Q: What does DFT-LDA give for alpha-KrF2 in I4/mmm (at 4 GPa)?
A: The theoretical band gap Eg is 2.40 eV.

Task: estimate the HSE06+D3(BJ) result for C6H2B2Cl2Se4 in P-1.
Answer: theoretical band gap Eg 3.91 eV

Measurements on BaCu2Se2 (Pnma) find an optical gap of 1.8 eV (roughly, at room temperature, by optical transmission and diffuse reflectance, on a polycrystal).
Q: What does evGW@r2SCAN give for BaCu2Se2 in Pnma?
A: The theoretical band gap Eg is 1.28 eV.

Q: What does WC give for ScTaO4 in Cmmm?
A: The theoretical band gap Eg is 2.59 eV.

Q: What does HSE06 hybrid DFT give for VWO5 in Cm?
A: The theoretical band gap Eg is 1.59 eV.

Q: What does r2SCAN+D3(BJ) give for C3H8ClNO4 in P21/c (under 2 GPa)?
A: The theoretical band gap Eg is 7.11 eV.

Task: estimate the HSE06 hybrid DFT result for Cd3PbS4 in Pm-3m.
Answer: theoretical band gap Eg 0.00 eV

In the lab, unstrained GdBi2O4Cl (P4/mmm) shows a band gap of 2.34 eV (powder, diffuse reflectance).
Task: estimate the HSE06 hybrid DFT result for GdBi2O4Cl in P4/mmm (-3% biaxial strain in (001), no Poisson relaxation).
Answer: theoretical band gap Eg 2.61 eV

Q: What does r2SCAN+rVV10 give for HfTiS2Se2 in P-3m1 (ε_biax = +0.5% in the (0001) plane)?
A: The theoretical band gap Eg is 0.00 eV.

In experiments on unstrained TaSi2 (P6222), the band gap is 0 eV (a metal, no gap).
Q: What does HSE06 hybrid DFT give for C40 TaSi2 in P6422 (+2% uniaxial strain along [11-20], other dimensions held)?
A: The theoretical band gap Eg is 0.00 eV.

Task: estimate the GW (G₀W₀@HSE06) result for SrInGaO4 in Imma.
Answer: theoretical band gap Eg 3.87 eV

Task: estimate the HSE06+D3 result for SnPt2SSe5 in P3m1 (ε_biax = -1.2% in the (0001) plane) (remark: doubtful).
Answer: theoretical band gap Eg 0.78 eV

Task: estimate the B1WC result for GaBN2 in P-4m2 (+2% uniaxial strain along [110]).
Answer: theoretical band gap Eg 4.20 eV

Q: What does vdW-DF3-opt2 give for V5Ru3 in P4/mmm?
A: The theoretical band gap Eg is 0.00 eV.

Task: estimate the r2SCAN meta-GGA result for Cs2RuCl2Br4 in I4/mmm.
Answer: theoretical band gap Eg 0.23 eV

Task: estimate the HSE06 hybrid DFT result for HfTiGe2O8 in I-4 (ε_biax = -0.8% in the (001) plane).
Answer: theoretical band gap Eg 4.38 eV

Task: estimate the r2SCAN meta-GGA result for Gd6UO12 in R-3.
Answer: theoretical band gap Eg 1.70 eV

Q: What does GGA-PBEsol give for Mo2WCo5Ni4 in Pmm2 (under 2 GPa)?
A: The theoretical band gap Eg is 0.00 eV.

Task: estimate the GFN1-xTB (tight binding) result for NbW3S3Se5 in P3m1 (ε_biax = +1% in the (0001) plane) (remark: doubtful: it relaxed to a cell whose proportions differ from the given one's by over 8%).
Answer: theoretical band gap Eg 0.00 eV

Q: What does HSE06 hybrid DFT give for InSbS2 in C2/m (on the lattice of InSbSe2)?
A: The theoretical band gap Eg is 0.94 eV.

Q: What does GGA-PBEsol give for Ti2Nb2Si3 in R-3m?
A: The theoretical band gap Eg is 0.00 eV.

Q: What does rVV10 give for Mn2GeCl6 in C2/m (90° spiral magnetic order)?
A: The theoretical band gap Eg is 2.12 eV.

Q: What does HSE06 hybrid DFT give for CoPtCu6 in P-6m2?
A: The theoretical band gap Eg is 0.00 eV.

Task: estimate the HSE06 hybrid DFT result for Ta5C3As2 in R-3m (on the lattice of Ta5C3P2).
Answer: theoretical band gap Eg 0.00 eV

Task: estimate the r2SCAN meta-GGA result for RaSrSTe in P21/m (50% unlike-species pairs, Pm ordering).
Answer: theoretical band gap Eg 2.09 eV

Task: estimate the GGA-PBEsol result for Rh7Al in Fm-3m.
Answer: theoretical band gap Eg 0.00 eV

Task: estimate the RS-DDH result for C14H14N4O4 in P-1 (under 4 GPa).
Answer: theoretical band gap Eg 4.02 eV

Experimentally, unstrained BaTiO3 (tetragonal, P4mm) has a band gap of 3.2 eV.
Q: What does HSE06 hybrid DFT give for orthorhombic perovskite barium titanate (+3.6% [001]/[010] shear strain)?
A: The theoretical band gap Eg is 3.66 eV.

Q: What does GGA-PBEsol give for Ca5Sc3 in Cmmm?
A: The theoretical band gap Eg is 0.00 eV.

As measured, unstrained HfSiO4 (amorphous) has a band gap of 6.0 eV.
Q: What does HSE06 hybrid DFT give for hafnium silicate (HfSiO4) in Cmmm (ε_biax = -1.2% in the (010) plane)?
A: The theoretical band gap Eg is 3.63 eV.

Task: estimate the PBEsol+DMFT result for IrCo4Ni2 in R3m.
Answer: theoretical band gap Eg 0.00 eV

Task: estimate the HSE06 hybrid DFT result for Ag2MgGeS4 in I-42m (lattice parameters set to K2MgGeS4 values).
Answer: theoretical band gap Eg 1.37 eV